DFT results

PBEsol gives sulvanite Cu3NbSe4 (space group P-43m) a calculated smallest direct band-gap energy Eg,dir of 1.79 eV. Experimentally, Cu3NbSe4 (P-43m) has a smallest direct gap of 2.45 eV (powder, optical absorption).
PBE+U predicts that Mn2Mo3O8 (space group P63mc) (remark: it relaxed far from the starting structure) has a calculated smallest direct band-gap energy Eg,dir of 1.46 eV.
B3LYP predicts that GaYBa2Te5 (space group No. 36) has a calculated smallest direct band-gap energy Eg,dir of 1.55 eV. When it is measured, the band gap is 1.08 eV (powder, diffuse reflectance).
r2SCAN0 gives Zn2P2S6 (zinc hexathiohypodiphosphate) (space group No. 12) a calculated smallest direct band-gap energy Eg,dir of 4.62 eV.
B3LYP gives AlCl3 (aluminium trichloride) (space group No. 12) (remark: it relaxed far from the starting structure) a calculated smallest direct band-gap energy Eg,dir of 7.26 eV.
G₀W₀@r2SCAN, plus r2SCAN's shift by spin-orbit coupling predicts that cubic yttrium sesquioxide (geometry: r2SCAN) has a calculated smallest direct band-gap energy Eg,dir of 6.22 eV. Experimentally, Y2O3 (Ia-3) has a band gap of 5.6 eV (approximate).
r2SCAN0 gives rock-salt yttrium(III) nitride (space group No. 225) a calculated smallest direct band-gap energy Eg,dir of 2.49 eV. In experiments on it, the smallest direct gap is 1.45 eV (powder, optical absorption edge).
r2SCAN0 predicts that antifluorite dilithium oxide (geometry: r2SCAN) has a calculated smallest direct band-gap energy Eg,dir of 8.35 eV.